Calculated properties

* MgCuP (space group Pnma), (100) surface, 6.5 Å film: PBEsol mean nearest-neighbour distance 2.395 Å, slab thickness d between the centres of the outermost atoms 5.668 Å, min. internuclear distance 2.276 Å
* Sn$_2$PbGe$_3$Si$_4$ (space group Pm): TPSS (remark: doubtful: it includes the strain energy of another functional's geometry) formation energy from the elements 0.22 eV/atom
* In3NP2 (space group P3m1), (11-20) surface, 7.9 Å film: PBEsol theoretical band gap 0.75 eV
* HfTiN2 (space group P4/mmm), (110) surface, 4.4 Å film: PBE D(E) averaged from about 0.2 eV below to about 0.2 eV above E$_F$ 0.529 states/eV per atom
* AlGa$_3$N$_2$P$_2$ (space group Pm), $\mathrm{As_{P}}$ center (next to 4 Ga), 1 in every 8 substituted: PBEsol theoretical energy separation between the highest filled and lowest empty states 0.000 eV
* BiSbSeTe$_2$ (space group R3m), ultrathin sheet, 3 monolayers: LDA theoretical band gap 0.25 eV
* Pb4TeSe3 (space group R3m): PET-MAD-S 1.6 (machine-learned potential) bulk modulus 21 GPa
* FePCl (space group Pmn2$_1$), (100) face, 8.3 Å thick layer: PBE (remark: doubtful) specific surface energy 0.97 J/m²
* PbCdSSe (space group P3m1), (11-20) face, 8.1 Å thick layer: PBE theoretical minimum direct band gap 1.467 eV
* rhombohedral Sb2SSeTe (space group R3m), two-dimensional structure, 1 layer: LDA (remark: doubtful) conduction band minimum below the vacuum level 4.84 eV
* KRbAu$_2$ (space group Fm-3m), (110) face, 5.8 Å thick layer: HSE06 theoretical band gap 1.33 eV
* In$_2$GaAlSb$_4$ (space group R3m), neutral $\mathrm{V_{Al}}$ center, vs. pure elements, 32 atoms/cell: PBEsol formation energy E$_f$ 1.96 eV
* Ba$_4$BiAs (space group Cmcm): rev-vdW-DF2 D(E) averaged from about 0.4 eV below to about 0.4 eV above E$_F$ 0.547 states/eV per atom
* TiS (titanium monosulfide) (space group P6$_3$/mmc), (10-10) face, 5.6 Å thick layer: MACE-MPA-0 (machine-learned potential) specific surface energy 0.86 J/m²
* CrFe$_2$, slab model of the (10-10) surface, thickness ≈ 10 Å, indexed as {211} in the underlying cubic cell, Ni substituted for the outermost Fe: PBE (remark: doubtful) total magnetic moment per atom 0.81 μ_B/atom
* HfGe2 (space group Cmcm), Bi substituting for Ge (6-fold site), 25% Bi: WC D(E) averaged from about 0.4 eV below to about 0.4 eV above E$_F$ 0.459 states/eV per atom
* CaCdC$_2$O$_6$ (space group R-3): PBEsol theoretical band gap 3.54 eV
* Fe$_4$Co (space group C2/m), (100) face, 10.5 Å thick layer: PBEsol (remark: doubtful) workfunction 4.69 eV
* B2 nickel monoaluminide (space group Pm-3m), (110) face, 6.1 Å thick layer: PBE D(E) averaged from about 0.2 eV below to about 0.2 eV above E$_F$ 0.505 states/eV per atom
* δ-AuSn (space group P6$_3$/mmc), (10-10) face, 7.5 Å thick layer: PBEsol D(E) averaged from about 0.2 eV below to about 0.2 eV above E$_F$ 0.575 states/eV per atom
* BeZn$_2$S$_2$Te (space group Imm2), (010) face, 3.9 Å thick layer: r2SCAN specific surface energy 0.35 J/m²
* A15 trichromium silicide, $\mathrm{Zn_{Si}}$ center, x_Zn = 12.5%: WC D(E) averaged from about 0.4 eV below to about 0.4 eV above E$_F$ 0.672 states/eV per atom
* SnPbS$_2$ (space group P4/mmm), (110) face, 8.7 Å thick layer: r2SCAN ionization energy 3.77 eV
* sudburyite (palladium antimonide), (11-20) face, 6.1 Å thick layer: LDA mean nearest-neighbour distance 2.631 Å, slab thickness d between the centres of the outermost atoms 4.043 Å, min. internuclear distance 2.592 Å
* galena (lead sulfide), (110) face, 12.5 Å thick layer: PBEsol conduction band minimum below the vacuum level 3.61 eV [observed: PbS (Fm-3m): electron affinity 4.6 eV (300 K)]
* rock-salt hafnium carbide, $\mathrm{Sc_{Hf}}$ center, 1 in every 16 substituted: PBE (remark: doubtful: it includes the strain energy of another functional's geometry) substitution energy E$_{sub}$ 1.10 eV
* HfTiS$_6$, ultrathin sheet: HSE06 (remark: doubtful) conduction band minimum below the vacuum level 4.57 eV
* HfTiVN$_3$ (space group P3m1), (11-20) face, 7.7 Å thick layer: PBE (remark: doubtful) mean nearest-neighbour distance 2.015 Å, slab thickness d between the centres of the outermost atoms 6.270 Å, min. internuclear distance 1.905 Å
* Ag (silver): PBEsol mean atomic volume 16.6 Å3/atom [observed: volume 17.06 Å³/atom (diffraction)]
* InGa$_2$P$_3$ (space group P6$_3$mc), neutral $\mathrm{V_{In}}$ center, 36-atom simulation cell: PBEsol+D3(BJ) (remark: doubtful) total spin moment m$_s$ of the cell 0.125 Bohr magnetons, maximum site-projected spin moment 0.041 Bohr magnetons
* Ti$_4$Si$_3$Ge (space group P2/m): PW91 D(E) averaged from about 0.4 eV below to about 0.4 eV above E$_F$ 0.583 states/eV per atom
* TiMoSi$_2$ (space group Pmn2$_1$), (100) face, 7.9 Å thick layer: PBEsol (remark: doubtful: it includes the strain energy of another functional's geometry) specific surface energy 2.13 J/m²